Calculated properties

MnCl₂ in P-3m1, no. 164 | rev-vdW-DF2 (remark: not the ground state) | volume 22 Å³/atom
α-BiFeO₃, P = 5 GPa | PBE | volume 12 Å³/atom; vs measured: BiFeO3 (R3c) at ambient pressure: volume 12.36 Å³/atom (296 K, diffraction)
MgCd₃S₂Se₂ in Amm2, no. 38 | PBE+D3(BJ) | volume 26 Å³/atom
Y₂O₃ in R-3c, no. 167, under biaxial strain of -0.8% in the (11-20) plane | WC | volume 14 Å³/atom; vs measured: unstrained Y2O3 (Ia-3): volume 15.07 Å³/atom (298 K, diffraction)
Y₂Sc₅InN₈ in P4/mmm, no. 123 | PET-MAD-S 1.6 (machine-learned potential) | volume 12 Å³/atom
BaFe2S3 in Cmcm | PBE | volume 20 Å³/atom; vs measured: volume 21.70 Å³/atom (diffraction)
WGeSi in I4mm, no. 107, -3.6% strain applied along the [110] axis | PET-OMat-S (machine-learned potential) | volume 14 Å³/atom
NaLuO₂ in I4₁/amd, no. 141, under biaxial strain of +1.5% in the (001) plane | PBE | volume 13 Å³/atom
OsSbS in P2₁/c, no. 14 | PBEsol | volume 18 Å³/atom
InGa3N4 in Pm, -2% uniaxial strain along [010] | PET-OMAD-S (machine-learned potential) | volume 12 Å³/atom
rock-salt YSe in Fm-3m, no. 225 | PET-OMAD-S (machine-learned potential) | volume 23 Å³/atom; vs measured: volume 23.76 Å³/atom (diffraction)
AgTe₂Se in I4/mmm, no. 139 | WC | volume 26 Å³/atom
Sn2SSe in Pmm2 | PBE | volume 27 Å³/atom
NbWO₅ in I4mm, no. 107 | r²SCAN | volume 18 Å³/atom
LaPd₅ in P6/mmm, no. 191, under biaxial strain of -3% in the (0001) plane | PET-MAD-S 1.6 (machine-learned potential) | volume 18 Å³/atom; vs measured: unstrained LaPd5 (P6/mmm): volume 17.97 Å³/atom (diffraction)
CdMg₃Te₄ in Amm2, no. 38 | PET-OMAD-S+D3(BJ) (machine-learned potential) | volume 34 Å³/atom